First-principles data

NbVS4 (space group Cmmm), under an applied pressure of 4 GPa by PET-OMat-S (machine-learned potential) => volume 18 Å³/atom
Na5H7Se4O18 (space group P-1), +2.4% (010) biaxial strain by r2SCAN => volume 12 Å³/atom [measured: unstrained Na5H7Se4O18 (P-1): volume = 11.94 Å³/atom (diffraction)]
MoSBr (space group F-43m) by vdW-DF => volume 22 Å³/atom
δ-Pd2Al3 (space group P-3m1) by PBE => volume 16 Å³/atom
cubic cesium cadmium trichloride by MS2 => volume 29 Å³/atom [measured: volume = 28.12 Å³/atom (diffraction)]
diamond-cubic Ge (space group Fd-3m) by PBE => volume 24 Å³/atom [measured: volume = 22.64 Å³/atom (298 K, diffraction)]
Hg3S2Te (space group C2), +1.2% biaxial strain in the (100) plane by rVV10 => volume 28 Å³/atom
Ni2Pt2MoSi4 (space group P3m1) by RPBE => volume 16 Å³/atom
Al2GaInN4 (space group P-42m), under an applied pressure of 2.5 GPa by MACE-MPA-0+D3(BJ) (machine-learned potential) => volume 12 Å³/atom
SnTiCa2O6 (space group P4/mmm) by MACE-MPA-0 (machine-learned potential) => volume 13 Å³/atom
BaPbZr2O6 (space group Pmm2), +1.5% biaxial strain in the (001) plane by vdW-DF => volume 16 Å³/atom
Pb3ZrNb2O9 (space group P4/mmm), -1% biaxial strain in the (001) plane by PBEsol => volume 13 Å³/atom